[DFT-PBEsol] delta-AuSn: compression modulus = 90 GPa
[MACE-MPA-0+D3(BJ) (machine-learned potential)] ordered AlAs0.5Sb0.5 [R3m]: VRH shear modulus G = 28.32 GPa, E_Hill = 74.86 GPa, elastic stiffness coefficient c11 = 112.5 GPa, elastic stiffness coefficient c12 = 48.04 GPa, elastic stiffness coefficient c13 = 45.61 GPa, elastic stiffness coefficient c33 = 126.5 GPa
[DFT-PBEsol] ordered In0.25Ga0.25Al0.5N [I-4], at p = 7.5 GPa: lattice parameter along the a axis = 4.507 angstrom, c = 8.934 angstrom, ρ = 5.390 g/cm^3, mean nearest-neighbour distance = 1.909 angstrom, shortest In nearest-neighbour distance = 2.107 angstrom, maximum first-shell In–neighbour separation r_max = 2.107 angstrom
[DFT-PBEsol] PbSi5N8 [R-3m], biaxial ε∥ = +1.5%, (0001) plane (remark: doubtful): relative permittivity εr (electronic contribution, averaged over directions) = 6.435
[MACE-MPA-0 (machine-learned potential)] Ni2Si [P-62m]: average volume per atom = 11.0 Å^3/atom [experiment: Ni2Si (P63/mmc): volume 10.22 Å³/atom (diffraction)]
[DFT (LDA)] ordered Mg0.5Cd0.5S [P3m1], at p = 4 GPa (remark: without LO-TO splitting): highest Γ-point phonon frequency = 376 cm-1
[DFT-PBE] MoNbN2 [P4/mmm] (remark: without LO-TO splitting): highest Γ-point phonon frequency = 416 cm-1
[DFT-PBEsol] ordered Mg0.5Zn0.5O [Cm]: shortest Zn nearest-neighbour distance = 1.959 angstrom, maximum first-shell Zn–neighbour separation r_max = 1.992 angstrom